Calculated properties

| Crystal | Space group | Case | Theory | Remark | Result | measured |
|---|---|---|---|---|---|---|
| KInSe2 | I4/mcm | - | HSE | - | theoretical band gap 2.64 eV | KInSe2 (C2/c): optical gap = 2.71 eV (at an unstated temperature, from a Tauc plot of absorption, on a film) |
| BiO48Sr18V11 | Cm | - | r²SCAN | - | net magnetization 0.00 μB per atom | - |
| TaW3B4 | Cm | - | r²SCAN | - | ρ 15.29 g cm⁻³; ΔE vs. competing phases -3 meV atom⁻¹; cohesive energy Ec 7.57 eV atom⁻¹; DOS(EF) 0.31 per eV per atom | - |
| BC2N | Cm | (010) surface plane | r²SCAN | - | surface energy 3.72 J/m² | - |
| ordered CuSe0.5S0.5 | P-4m2 | - | r²SCAN | - | net magnetization 0.00 μB per atom | - |
| B2CaIr2 | Fddd | (101) surface plane | r2SCAN+rVV10 | - | work function 4.49 eV | - |
| HLa5N4 | C2/m | - | r²SCAN | - | net magnetization 0.00 μB per atom | - |
| Ba3Si6O12N2 | P-3 | - | r2SCAN0 | - | net magnetization 0.00 μB per atom | - |
| GaHfSe3 | C2/m | - | r2SCAN+rVV10 | - | G-modulus 19 GPa; elastic modulus (E) 46 GPa | - |
| Cs2MgS3 | P-1 | - | r2SCAN+rVV10, from the elastic constants | - | longitudinal sound velocity vl (polycrystalline average) 2.94 km/s; polycrystalline shear wave velocity vs 1.54 km/s; ΘD (elastic) 156 K | - |
| CoPt8 | Immm | - | r²SCAN | - | G-modulus 83 GPa; elastic modulus (E) 224 GPa | - |
| Cd3Cu8GaGdGe3Se12Te4 | Pm | - | r²SCAN | the magnetic order is undecided | maximum local magnetic moment 6.99 Bohr magnetons; magnetization 0.10 T; energetic preference for ferromagnetism over the lowest-lying alternative ordering -2 meV per magnetic atom | - |